DFT results

r2SCAN meta-GGA gives osmium hafnium silicide (Os$_{2}$HfSi) (No. 225) a B$_{0}$ of 273 GPa.
r2SCAN meta-GGA gives Pt2GaGeSe8 (P2/m) a B$_{0}$ of 42 GPa.
r2SCAN meta-GGA gives PrB4 (P4/mbm) a B$_{0}$ of 178 GPa.
r²SCAN+rVV10 predicts that zinc gallium aluminum selenide (Zn$_{4}$GaAl$_{5}$Se$_{12}$) (No. 1) has a B$_{0}$ of 38 GPa.
r2SCAN meta-GGA gives Ba$_{2}$Ta$_{7}$O$_{8}$S$_{2}$ (No. 139) a B$_{0}$ of 141 GPa.
r2SCAN meta-GGA gives triclinic GdGe₃₉SbTe₈Se₃₁ (P1) a B$_{0}$ of 17 GPa.
r2SCAN meta-GGA gives Mg2Zr6N9 (Cmcm) a B$_{0}$ of 221 GPa.
r²SCAN+D4 predicts that ScTe3 (P21/m) has a B$_{0}$ of 25 GPa.
r²SCAN+rVV10 predicts that Cs3IrSn12 (Fm-3) has a B$_{0}$ of 11 GPa.
r²SCAN+rVV10 predicts that Cs$_{2}$Cu$_{2}$MgI$_{3}$Br$_{3}$ (No. 11) has a B$_{0}$ of 17 GPa.
r2SCAN meta-GGA predicts that Ge2Ir2O3 (P-1) has a B$_{0}$ of 75 GPa.
r2SCAN meta-GGA gives HfTa$_{16}$B$_{4}$C$_{15}$ (No. 164) a B$_{0}$ of 330 GPa.
r2SCAN meta-GGA predicts that intermetallic LaPt (No. 63) has a B$_{0}$ of 90 GPa.
r²SCAN+rVV10 predicts that Pb2BiO2I2F (P4/nmm) has a B$_{0}$ of 32 GPa.
r2SCAN meta-GGA gives SrNdON (No. 129) a B$_{0}$ of 92 GPa.
r²SCAN+rVV10 predicts that CsGe$_{3}$P$_{3}$ (No. 12) has a B$_{0}$ of 27 GPa.
r2SCAN meta-GGA gives BeAl$_{2}$SiO$_{6}$ (No. 64) a B$_{0}$ of 220 GPa.
r2SCAN meta-GGA gives lanthanum gallium oxide (La$_{3}$GaO) (No. 221) a B$_{0}$ of 72 GPa.
r²SCAN+rVV10 gives Li$_{2}$Mg$_{5}$BeIn$_{2}$Te$_{10}$ (No. 1) a B$_{0}$ of 35 GPa.
r2SCAN meta-GGA predicts that calcium cobalt boride (CaCoB$_{2}$) (No. 62) has a B$_{0}$ of 120 GPa.
r²SCAN+rVV10 gives Na4Rh2As4F (P4/mnc) a B$_{0}$ of 67 GPa.
r2SCAN meta-GGA gives indium aluminum phosphide (InAlP$_{2}$) (No. 31) a B$_{0}$ of 79 GPa.
r2SCAN meta-GGA predicts that Ti$_{8}$Nb$_{3}$SbO$_{26}$ (No. 10) has a B$_{0}$ of 185 GPa.
r2SCAN meta-GGA gives K$_{2}$InIO$_{6}$ (No. 225) a B$_{0}$ of 134 GPa.
r²SCAN+U predicts that Ca2FeNbO6 (P21/c) has a B$_{0}$ of 175 GPa.
r2SCAN meta-GGA gives intermetallic La$_{11}$Rh$_{4}$In$_{9}$ (No. 65) a B$_{0}$ of 54 GPa.
r2SCAN meta-GGA gives Ba2MgMoO6 (Fm-3m) a B$_{0}$ of 134 GPa.
r2SCAN meta-GGA predicts that Nb$_{6}$AsSeS$_{6}$ (No. 6) has a B$_{0}$ of 93 GPa.
r2SCAN meta-GGA predicts that BeCN2 (I-42d) has a B$_{0}$ of 113 GPa.
r2SCAN meta-GGA predicts that ReGaSi (P4/nmm) has a B$_{0}$ of 221 GPa.
r2SCAN meta-GGA gives titanium nitride (Ti$_{3}$N$_{4}$) (No. 221) a B$_{0}$ of 269 GPa. Experimentally, Ti3N4 (I-43d) has a bulk modulus of 290 GPa (X-ray P-V equation of state in a diamond anvil cell).
r2SCAN meta-GGA gives ScHf3O6 (Cmm2) a B$_{0}$ of 249 GPa.